Na2SrP2S6·8H2O (C2/c): theory against experiment

### Volume
| source | value | notes |
|---|---|---|
| r²SCAN+rVV10 | 12.39 Å³/atom | calculated |
| expt. | 12.73 Å³/atom | 223 K, diffraction |